Calculated properties

Q: What does PBEsol give for Mn incorporated on the Ta sublattice in TaNbC₂ (R3̄m) (substituted fraction x = 1/7)?
A: The substitution energy is 2.5 eV.

Q: What does HSE06 give for a (10-10) film of CdSe (about 15 Å thick)?
A: The calculated minimum direct band gap is 1.963 eV.

Task: estimate the HSE06@PBE result for a (100)-oriented surface of matlockite (PbFCl) (P4/nmm) (film 8.1 angstroms in thickness).
Answer: calculated minimum direct band gap 4.946 eV
As measured, bulk PbFCl (P4/nmm) has an optical gap of 4.59 eV (single crystal, transmission edge).

Q: What does LDA give for thortveitite-type indium disilicate?
A: The calculated widest gap in the density of states around E_F is 2.521 eV and the calculated E_gap (HOMO-LUMO) is 2.521 eV.

Task: estimate the LDA result for WGeSi(001) surface (Cmcm) (film 4.6 angstroms in thickness).
Answer: D(E) averaged from about 0.2 eV below to about 0.2 eV above E_F 0.908 states/eV per atom

Task: estimate the PBEsol result for L10 IrV(110) surface (film 7.7 angstroms in thickness).
Answer: calculated energy band gap 0.0 eV

Task: estimate the rVV10 result for a neutral Sb self-interstitial in GeBi₃SbTe₇ (P3m1) (36-atom supercell, referenced to the pure elements) (remark: doubtful).
Answer: E_form 2.5 eV

Q: What does PBE+D3(BJ) give for ScInSe3 (P3m1)?
A: The E_form is -1.1 eV atom⁻¹.

Q: What does PBEsol give for CGeSi₄(010) surface (Imm2) (film 5.4 angstroms in thickness)?
A: The vacuum work function is 5.1 eV.

Q: What does r2SCAN+rVV10 give for a sheet of Bi2Te3 (R-3m) (1 layer)?
A: The E_vac − E_VBM is 5.6 eV.
Experiment gives Bi2Te3 (R-3m) an ionisation energy of 5.3 eV (photoemission threshold).

Q: What does PBE give for ε-dititanium nitride(001) surface (P4₂/mnm) (film 6.1 angstroms in thickness)?
A: The D(E) averaged from about 0.2 eV below to about 0.2 eV above E_F is 1.074 states/eV per atom.

Task: estimate the PET-OMAD-S (machine-learned potential) result for Si₂CGe(112̄0) surface (P3m1) (film 7.0 angstroms in thickness).
Answer: surface energy σ 0.6 J/m2

Task: estimate the PBE+D3(BJ) result for nickel phosphorus trisulfide (C2/m) (remark: not the ground state).
Answer: E_form -0.3 eV atom⁻¹

Task: estimate the vdW-DF result for B1 magnesium selenide(110) surface (film 9.7 angstroms in thickness).
Answer: CBM depth below vacuum 4.1 eV

Task: estimate the PBE result for face-centered cubic copper(111) surface (film 8.4 angstroms in thickness).
Answer: D(E) averaged from about 0.2 eV below to about 0.2 eV above E_F 0.342 states/eV per atom

Q: What does PBEsol give for scandium tantalate (I4₁md)?
A: The calculated energy band gap is 3.2 eV.